Mg8SeSTe6 [Pm], +2% uniaxial strain along [010] by hybrid DFT (HSE06) → calculated Eg (direct) 3.254 eV, E_strained − E_unstrained 1.498 meV atom⁻¹, uniaxial tensile stress (negative in compression) 0.766 GPa
rhombohedral ZnHgSn2O6 [R3, rhombohedral] by QSGW → calculated Eg (direct) 2.924 eV
monoclinic CsKCd2SPo2 [Cm, monoclinic], +3.6% biaxial strain parallel to (001) by optB86b-vdW → calculated Eg (direct) 0.866 eV
hexagonal aluminum(III) oxide [P63/mmc, hexagonal] by DFT (r2SCAN) → calculated Eg (direct) 5.258 eV; vs observed: Al2O3 (α (sapphire), R-3c): band gap = 8.8 eV
rhombohedral SnSi7 [R3m, rhombohedral], under biaxial strain of -3% in the (0001) plane, other dimensions fixed by revM06 → calculated Eg (direct) 2.444 eV
trigonal GeScSbSe [P3m1, trigonal] by HSE06+D3(BJ) → calculated Eg (direct) 1.426 eV
triclinic Na3LuBrCl5 [P1, triclinic] by DFT (r2SCAN) → calculated Eg (direct) 5.725 eV
tetragonal MgGa2SiN4 [I-42m, tetragonal] by HISS → calculated Eg (direct) 5.279 eV
tetragonal InGaN2 [I-42d, tetragonal], +0.5% biaxial strain parallel to (001) by DFT-LDA → calculated Eg (direct) 0.388 eV; vs observed: In0.5Ga0.5N (alloy, wurtzite, P63mc): band gap = 1.75 eV (film, 295 K, optical absorption)
Na2InGaSe4 [I-4] by DFT (r2SCAN) → calculated Eg (direct) 2.152 eV
tetragonal KTaAs2 [I-42d, tetragonal], under biaxial strain of +1.6% in the (001) plane, other dimensions fixed by GW (G₀W₀@HSE06) → calculated Eg (direct) 1.188 eV
monoclinic Sn2Pt2S7Te [Cm, monoclinic], [001]–[010] shear strain: +3.6% by HSEsol → calculated Eg (direct) 1.369 eV
rhombohedral CdZn4O5 [R3m, rhombohedral], +2% biaxial strain parallel to (0001) by hybrid DFT (HSE06) → calculated Eg (direct) 1.776 eV, E_strained − E_unstrained 6.731 meV atom⁻¹, avg. in-plane stress (+ = tension) 4.152 GPa
Si [P21/m], at 8 GPa by GFN1-xTB (tight binding) → calculated Eg (direct) 0.311 eV; vs observed: Si (Fd-3m) at ambient pressure: smallest direct gap = 3.45 eV (low temperature)
orthorhombic BaCaZnP2 [Cmc21, orthorhombic] by SCAN → calculated Eg (direct) 1.026 eV
TeCl3 [Cm] by HSE06+D3 → calculated Eg (direct) 3.641 eV
tetragonal KAlSnO4 [I-4, tetragonal] by RS-DDH → calculated Eg (direct) 6.784 eV
rhombohedral Hg2Zn3S2Se3 [R3m, rhombohedral], lattice parameters set to Cd2Zn3S2Se3 values by hybrid DFT (HSE06) → calculated Eg (direct) 0.893 eV
trigonal RbScCdF6 [P312, trigonal] by r²SCANh → calculated Eg (direct) 7.025 eV
cubic Ra2ScBiO6 [Fm-3m, cubic] by hybrid DFT (HSE06) → calculated Eg (direct) 3.214 eV
cubic ZrRuTe [F-43m, cubic], +2.4% strain applied along the [111] axis by DSH → calculated Eg (direct) 1.384 eV
tetragonal In2GaAl2Sb5 [I-4m2, tetragonal] by evGW@r²SCAN → calculated Eg (direct) 1.179 eV
trigonal LaAgCdAs2 [P3m1, trigonal], lattice parameters set to LaAgCdP2 values by DD-r²SCANH → calculated Eg (direct) 1.316 eV
cubic ScNiAs [F-43m, cubic] by M06-HF → calculated Eg (direct) 4.943 eV
trigonal MgCd2SSe2 [P3m1, trigonal] by B3LYP → calculated Eg (direct) 1.963 eV
cubic Mg4TeSe3 [Pm-3m, cubic] by hybrid DFT (HSE06) → calculated Eg (direct) 2.004 eV
orthorhombic perovskite yttrium indate, [001]–[010] shear strain: +2.25% by hybrid DFT (HSE06) → calculated Eg (direct) 4.291 eV
rhombohedral CsBa2O6At [R-3, rhombohedral], lattice parameters set to RbBa2O6At values by DFT (r2SCAN) → calculated Eg (direct) 2.461 eV
rhombohedral Ge2S3 [R-3, rhombohedral], -2% strain applied along the [0001] axis by r²SCAN+rVV10 → calculated Eg (direct) 0.579 eV
monoclinic Ba4Tl3InSb4 [Cm, monoclinic] by DFT-LDA → calculated Eg (direct) 0.931 eV
tetragonal Sr2Ca2Bi2S [I4/mmm, tetragonal], -1.5% strain applied along the [001] axis by evGW0@r²SCAN → calculated Eg (direct) 1.419 eV
monoclinic Mg4InGaBi2N8 [Pm, monoclinic] by r²SCAN+D3(BJ)-ATM → calculated Eg (direct) 0.721 eV